DFT results

SrTiV2O8 [P-3m1] by HSE06 hybrid DFT → density 3.467 g/cm³, mean distance to the nearest neighbour 1.782 Å, lattice constant a 5.485 Å, lattice constant c 6.717 Å, mean distance from the Ti site to its 6 nearest neighbours 1.934 Å
ZnHgC4N4Se3S [P1] by HSE06 hybrid DFT → computed smallest direct gap 3.715 eV
Ta2CoAl3 [R-3m] by MACE-MPA-0 (machine-learned potential) → lowest optical phonon at the zone centre (negative if imaginary) 95.56 cm⁻¹
CaV2O6 [C2/m], -3% biaxial strain in the (001) plane by RS-DDH → computed band gap 5.4 eV
TiIrAl [P-62m] by DFT (PBEsol) → volume 15 Å³/atom
Sn5GeSi3C [Cm] by r2SCAN meta-GGA → volume 25 Å³/atom
Cs2AgAuTiS4 [C222] by PET-OMAD-S (machine-learned potential) → volume 26 Å³/atom
La2NiSi3 [Pmm2], lattice fixed to that of Sr2NiSi3 by MS-PBEl → density of states within about 0.2 eV of the Fermi level 0.620 states/eV per atom
Sr2ZnTe2F2 [P-4m2] by DFT (PBEsol) → shear modulus (Hill average) 26.32 GPa, Young's modulus (Hill average) 67.16 GPa, elastic constant C11 101.1 GPa, elastic constant C12 22.76 GPa, elastic constant C13 36.41 GPa
InGeTe2 [R-3m] by r2SCAN+SOC → volume 28 Å³/atom
lead titanate (PbTiO3) [Imma] by GW (G0W0@r2SCAN) → computed band gap 2.2 eV
La2Ag4ZnIn3 [Amm2] by PET-OMAD-S (machine-learned potential) → highest zone-centre vibration of the computed cell 218.7 cm⁻¹
YScAl2N4 [P2/m] by DFT (PBEsol) (remark: doubtful) → electron effective mass 0.34 m_e
Zr2CuGe [P4/mmm], lattice fixed to that of Ti2CuGe by HSE06 hybrid DFT → density of states within about 0.2 eV of the Fermi level 0.450 states/eV per atom
VNb2N3 [Cm] by DFT (PBEsol) → formation energy -1.3 eV/atom
AuIn4 [Ccce] by r2SCAN+SOC → density of states within about 0.4 eV of the Fermi level 0.376 states/eV per atom
BePb3S4 [C2/m] by r2SCAN meta-GGA (remark: without LO-TO splitting) → highest zone-center phonon 951 cm-1
Li4RaSb2 [R-3m], -1% biaxial strain parallel to (0001) by PET-MAD-S 1.6 (machine-learned potential) → energy relative to the unstrained cell 1.154 meV/atom, mean in-plane stress, positive in tension -0.723 GPa
α-cristobalite SiO2 [P41212] by DFT (PBEsol) → volume 15 Å³/atom [experiment: volume = 14.40 Å³/atom (338 K, diffraction)]
Zn3HgSe4 [P-43m] by BEEF-vdW → energy of mixing from ZnSe and HgSe in the F-43m structure 17.25 meV/atom
Cs2Ni4Se3S [Amm2] by GAM → formation energy -0.3 eV/atom
Cd2TiSe2S2 [Fmm2], lattice fixed to that of Cd2SnSe2S2 by HISS+SOC → computed band gap 2.5 eV
In2Ga2AlP5 [Imm2] by r2SCAN+D4 (remark: doubtful: it includes the strain energy of another functional's geometry) → formation energy -0.5 eV/atom
AlBN2 [P-4m2], at a pressure of 7.5 GPa by PET-OMat-S (machine-learned potential) → volume 8 Å³/atom